Formula & Symmetry & System & Functional & Remark & Result & observed \\
\hline
AlCoFeO4 & P4122, tetragonal & - & r2SCAN+U and HSE06 & - & strongest infrared line 375 cm-1; strongest infrared line's intensity 942 km/mol; total infrared intensity 5422 km/mol; highest polar longitudinal frequency 737 cm-1 & - \\
YNbO4 (yttrium niobate) & P2/c, monoclinic & free holes & HSE06+SOC & - & Seebeck coefficient at 900 K (doping 1e+18 per cm³) 793 μV/K; Seebeck coefficient at 900 K (doping 1e+19 per cm³) 595 μV/K; Seebeck coefficient at 900 K (doping 1e+20 per cm³) 399 μV/K; Seebeck coefficient at 900 K (doping 1e+21 per cm³) 222 μV/K & - \\
Bi2ILuO4 & P4/mmm, tetragonal & - & DFT (r2SCAN) & - & highest polar longitudinal frequency 529 cm-1 & - \\
Ba2Mg2Sb3 & C2/m, monoclinic & - & HSE06+SOC & - & undoped Seebeck coefficient (600 K) 19 μV/K; undoped Seebeck coefficient (900 K) 37 μV/K & - \\
Cd4MgS5 & I-4, tetragonal & - & r2SCAN+rVV10 & - & mean on site force constant (Mg) 114 N/m; mean on site force constant (Cd) 99 N/m; mean on site force constant (S) 129 N/m & - \\
B4 magnesium selenide & - & - & r2SCAN+rVV10 and r2SCAN & - & mean longitudinal polar phonon 43 meV & - \\
BeCu2Se4Si & I-42m, tetragonal & - & DFT (r2SCAN) & signs depend on the cell's orientation & piezoelectric strain coefficient (d14) -3.3 pC/N; piezoelectric strain coefficient (d36) -0.8 pC/N & - \\
Ga3K2 & I4/mmm, tetragonal & - & DFT (r2SCAN) & without LO-TO splitting & highest zone-center phonon frequency 278 cm⁻¹ & - \\
CdGe2Y2 & P4/mbm, tetragonal & - & r2SCAN+SOC & The undoped crystal's own electrons and holes change the coefficient by 10 μV/K or more up to 10²¹ per cm³ at 300 K, up to 10²¹ at 600 K and up to 10²¹ at 900 K, and the second set's often at heavier doping and lower temperature too. Those values, of which some even have their sign reversed, hang on the overlap, and on giving electrons and holes the same relaxation time. r2SCAN can close a real gap. HSE06 gives these bands no gap & undoped conductivity over relaxation time (a, 300 K) 140 ×10¹⁸ per Ω m s; undoped conductivity over relaxation time (a, 600 K) 140 ×10¹⁸ per Ω m s; undoped conductivity over relaxation time (a, 900 K) 150 ×10¹⁸ per Ω m s; undoped conductivity over relaxation time (c, 300 K) 220 ×10¹⁸ per Ω m s; undoped conductivity over relaxation time (c, 600 K) 220 ×10¹⁸ per Ω m s; undoped conductivity over relaxation time (c, 900 K) 220 ×10¹⁸ per Ω m s & - \\
B6Cs2H24LiY & Fm-3, cubic & negative charge carriers (e⁻) & r2SCAN+SOC & - & Seebeck coefficient at 300 K (doping 1e+18 per cm³) -685 μV/K; Seebeck coefficient at 300 K (doping 1e+19 per cm³) -487 μV/K; Seebeck coefficient at 300 K (doping 1e+20 per cm³) -292 μV/K; Seebeck coefficient at 300 K (doping 1e+21 per cm³) -115 μV/K & - \\
NdPO4 & P6222 & at 300 K & DFT (r2SCAN) & - & lattice thermal conductivity (a) 3.8 W/(m K); lattice thermal conductivity (b) 3.8 W/(m K); lattice thermal conductivity (c) 6.2 W/(m K) & NdPO4 (P21/c): thermal conductivity 4.4 W/(m K) (polycrystal, 323 K) \\
P3Pd3Sr2 & Immm, orthorhombic & - & r2SCAN+SOC & The undoped crystal's own electrons and holes change the coefficient by 10 μV/K or more up to 10²¹ per cm³ at 300 K, up to 10²¹ at 600 K and up to 10²¹ at 900 K, and the second set's often at heavier doping and lower temperature too. Those values, of which some even have their sign reversed, hang on the overlap, and on giving electrons and holes the same relaxation time. r2SCAN can close a real gap. HSE06 gives these bands no gap & undoped conductivity over relaxation time (a, 300 K) 260 ×10¹⁸ per Ω m s; undoped conductivity over relaxation time (a, 600 K) 260 ×10¹⁸ per Ω m s; undoped conductivity over relaxation time (a, 900 K) 260 ×10¹⁸ per Ω m s; undoped conductivity over relaxation time (b, 300 K) 230 ×10¹⁸ per Ω m s; undoped conductivity over relaxation time (b, 600 K) 230 ×10¹⁸ per Ω m s; undoped conductivity over relaxation time (b, 900 K) 230 ×10¹⁸ per Ω m s & - \\
Ba3MgS6U & R-3c, rhombohedral & at T = 300 K & r2SCAN+rVV10 & - & frequency below which heat is carried in 100 nm grains (50%) 47 cm-1; frequency below which heat is carried in 100 nm grains (90%) 143 cm-1 & - \\
C14H16N14Zn & C2/m, monoclinic & free holes & r2SCAN+SOC & The holes are so heavy that they may hop rather than move in bands, which the calculation assumes & Seebeck coefficient at 300 K (doping 1e+18 per cm³) 720 μV/K; Seebeck coefficient at 300 K (doping 1e+19 per cm³) 522 μV/K; Seebeck coefficient at 300 K (doping 1e+20 per cm³) 322 μV/K; Seebeck coefficient at 300 K (doping 1e+21 per cm³) 113 μV/K & - \\
BiMgZr & P4/nmm, tetragonal & - & DFT (r2SCAN) & - & electron phonon coupling lambda 0.11; three lowest branches share of lambda 19 %; superconducting temperature 0.00 K; superconducting temperature anisotropic 0.00 K; Sommerfeld coefficient with phonon enhancement 1.8 mJ/(K² mol of formula units); states of both spins at Fermi level 0.23 per eV per atom & - \\
ZnPdO3 & R-3 & at 300 K & DFT (r2SCAN) & - & frequency below which heat is carried (50%) 65 cm-1; frequency below which heat is carried (90%) 168 cm-1 & - \\
AgCdCuGeSe4 & I-4, tetragonal & free holes & HSE06+SOC & - & Seebeck coefficient at 600 K (doping 1e+18 per cm³) 611 μV/K; Seebeck coefficient at 600 K (doping 1e+19 per cm³) 415 μV/K; Seebeck coefficient at 600 K (doping 1e+20 per cm³) 234 μV/K; Seebeck coefficient at 600 K (doping 1e+21 per cm³) 105 μV/K & - \\
BaTa2O6 (barium metatantalate) & Pbam, orthorhombic & free holes & r2SCAN+SOC & - & Seebeck coefficient at 300 K (doping 1e+18 per cm³) 652 μV/K; Seebeck coefficient at 300 K (doping 1e+19 per cm³) 455 μV/K; Seebeck coefficient at 300 K (doping 1e+20 per cm³) 267 μV/K; Seebeck coefficient at 300 K (doping 1e+21 per cm³) 111 μV/K & - \\
F6PdTi & R-3, rhombohedral & - & DFT (r2SCAN) & - & mean on site force constant (Pd) 217 N/m; mean on site force constant (Ti) 463 N/m; mean on site force constant (F) 130 N/m & - \\
chalcopyrite silver gallium telluride & - & negative charge carriers (e⁻) & r2SCAN+SOC & The undoped crystal's own electrons and holes change the coefficient by 10 μV/K or more up to 10¹⁸ per cm³ at 900 K, and the second set's often at heavier doping and lower temperature too. Those values hang on the gap, and on giving electrons and holes the same relaxation time. r2SCAN usually makes a gap too narrow. HSE06 gives these bands a gap of 1.05 eV & Seebeck coefficient at 600 K (doping 1e+18 per cm³) -272 μV/K; Seebeck coefficient at 600 K (doping 1e+19 per cm³) -115 μV/K; Seebeck coefficient at 600 K (doping 1e+20 per cm³) -75 μV/K & - \\
B2 PdAl & Pm-3m & Pd 3d5/2 core level & hybrid DFT (HSE06) & - & binding energy from the Fermi level 334.93 eV & - \\
BaF6SnZn & P3, trigonal & - & DFT (r2SCAN) & - & vibrational free energy (50 K) 37 meV/atom; vibrational free energy (100 K) 33 meV/atom; vibrational free energy (200 K) 15 meV/atom; vibrational free energy (298 K) -13 meV/atom; vibrational free energy (600 K) -140 meV/atom; vibrational free energy (1000 K) -368 meV/atom & - \\
Sn3O4 & P21/c & at 300 K & r2SCAN+rVV10 & - & lattice thermal conductivity 8.6 W/(m K); isotopically pure lattice thermal conductivity 8.8 W/(m K); lattice thermal conductivity in 100 nm grains 4.5 W/(m K); lattice thermal diffusivity 4.2 mm²/s; isochoric heat capacity 2.05 MJ/(m³ K); heat capacity weighted anharmonic linewidth percent of frequency 1.2 & - \\
ZnGeF6 (zinc hexafluorogermanate) & R-3, rhombohedral & - & DFT (r2SCAN) & - & isochoric specific heat at 298 K 0.638 J/(g K) & - \\